Computed values

Sr₂MgRhO₆ [I4/m, tetragonal], neutral Sr vacancy (V_Sr), 30-atom supercell; vdW-DF-C09 (remark: not the ground state); DOS within ~0.4 eV of EF: 0.754 states/eV per atom
SnInS2Br [P21/m], sheet, 1 layer; r2SCAN+rVV10; E_f: -0.70 eV atom⁻¹
Sc₇NiBr₁₂ [R3̄, rhombohedral], neutral Br vacancy (V_Br) (site 1 of 2), 40-atom supercell; DFT (r2SCAN); total magnetic moment per cell: 3 μ_B; maximum site-projected spin moment: 0.686 μ_B
SnGe₂ [Cmcm, orthorhombic]; rVV10; computed E_gap: 0.00 eV
Y3CuAl3Si2 [P-62m], (10-10) surface, 17.8 Å film; HISS (remark: doubtful: it includes the strain energy of another functional's geometry); γ_surf: 1.27 J/m2
PtPd₂Ni₉ [P4/mmm, tetragonal]; DFT (r2SCAN); DOS within ~0.4 eV of EF: 1.161 states/eV per atom; spin polarization around the Fermi energy: -74.99 %; maximum site-projected spin moment: 0.879 μ_B
Zn₈SSe₇ [P3m1, trigonal], neutral Zn vacancy (V_Zn) (site 1 of 8), 48-atom supercell, referenced to the pure elements; SOGGA11 (remark: doubtful: it includes the strain energy of another functional's geometry); formation energy E_f: 3.48 eV
NbMo₂Se₄Te₂, Bi substituting for Mo (Bi_Mo) (next to 6 Se) in a sheet, 1 out of 6; DFT (r2SCAN); substitution energy E_sub: 3.18 eV
BaSrBiF2 [I4mm]; hybrid DFT (HSE06); DOS within ~0.2 eV of EF: 0.134 states/eV per atom
(110) TiPd surface [P4/mmm, tetragonal], 15.8 Å thick film; r2SCAN+rVV10; γ_surf: 2.30 J/m2
Sc₅Se₄S [I4/m, tetragonal], neutral Sc vacancy (V_Sc) (next to 2 S and 4 Se), 30-atom supercell, referenced to the pure elements; DFT-LDA (remark: doubtful: it includes the strain energy of another functional's geometry); formation energy E_f: 1.49 eV
(101) TiV₃ surface [P4/nmm, tetragonal], 8.7 Å thick film; DFT (r2SCAN); computed E_gap: 0.00 eV
CaCuO₂ [P4/mmm, tetragonal], neutral interstitial Li atom (Liᵢ), 32-atom supercell; r2SCAN+D4; DOS within ~0.4 eV of EF: 0.156 states/eV per atom
TaPtSe3Te [Cm]; r2SCAN+SOC; DOS within ~0.2 eV of EF: 0.555 states/eV per atom
A15 Nb₃Ge; SCAN+rVV10; DOS within ~0.4 eV of EF: 1.022 states/eV per atom
Hf₃Cu₂Zn₉ [C2/m, monoclinic]; DFT (r2SCAN); a-axis length: 12.25 Å; b-axis length: 8.892 Å; c-axis lattice parameter: 4.132 Å
(110) V₄Mo₅ surface [C2/m, monoclinic], 14.9 Å thick film; hybrid DFT (HSE06) (remark: doubtful: it includes the strain energy of another functional's geometry); γ_surf: 3.35 J/m2
Cd4Al6O12Te [I-43m], neutral Cd interstitial, 46-atom cell, from the pure elements; MACE-MPA-0 (machine-learned potential); formation energy E_f: 2.39 eV
(112̄0) HgZnS₂ surface [R3m, rhombohedral], 4.0 Å thick film; DFT (r2SCAN); ionization energy: 6.12 eV
CaZn2GaAl [I-4m2]; DFT-LDA (remark: doubtful: it includes the strain energy of another functional's geometry); E_f: -0.30 eV atom⁻¹
YSc₂InN [P4/mmm, tetragonal], neutral interstitial H atom (Hᵢ), 30-atom supercell, referenced to the pure elements; DFT (r2SCAN); formation energy E_f: 0.11 eV
Ti₃CuZn₂ [P4/mmm, tetragonal], neutral Ti vacancy (V_Ti) (next to 4 Cu, 4 Ti and 4 Zn), 24-atom supercell; optPBE-vdW; DOS within ~0.4 eV of EF: 1.195 states/eV per atom
Ti₂TaMoAl₈ [Pmm2, orthorhombic]; DFT-LDA; DOS within ~0.4 eV of EF: 0.536 states/eV per atom
LaAs₅ [P2₁/m, monoclinic], neutral La vacancy (V_La), 36-atom supercell; DFT (r2SCAN); average displacement of first-nearest-neighbor atoms away from the defect site: -0.002 Å; largest atomic shift in the host crystal: 0.251 Å
Hf₄ZrS₈Te₂, atomically thin sheet; optPBE-vdW; electron affinity: 5.18 eV
Ba₂BiNbO₆ [C2/c, monoclinic], Zr substituting for Bi (Zr_Bi), 1 out of 4; hybrid DFT (HSE06); computed maximum gap around the Fermi energy: 2.159 eV; computed HOMO-LUMO gap: 0.791 eV; total magnetic moment per cell: 1 μ_B; maximum site-projected spin moment: 0.480 μ_B; vs experimental value: Ba2BiNbO6 (double perovskite, R-3): band gap 2.8 eV (film, 300 K, UV-vis-NIR absorption)
(100) RhNiCu₂ surface [I4̄m2, tetragonal], 3.6 Å thick film; hybrid DFT (HSE06); computed E_gap: 0.00 eV
HfTiPt₃Ni₃ [Fmmm, orthorhombic]; DFT (r2SCAN); density ρ: 14.78 g/cc; mean nearest-neighbor separation: 2.636 Å; a-axis length: 7.570 Å; b-axis length: 7.707 Å; c-axis lattice parameter: 15.22 Å; mean bond length at the Ti site for 12-fold coordination: 2.688 Å
(110) MgZrN₂ surface [I4₁/amd, tetragonal], 11.0 Å thick film; hybrid DFT (HSE06); computed E_gap: 1.91 eV
TiAl2 [Cmmm]; DFT-LDA; DOS within ~0.4 eV of EF: 0.494 states/eV per atom
(311) Cu3Au-type NbIr₃ surface, 4.7 Å thick film; hybrid DFT (HSE06); work function Φ: 4.89 eV
(110) VO₂ surface [Cmcm, orthorhombic], 14.0 Å thick film; DFT (PBEsol); γ_surf: 1.16 J/m2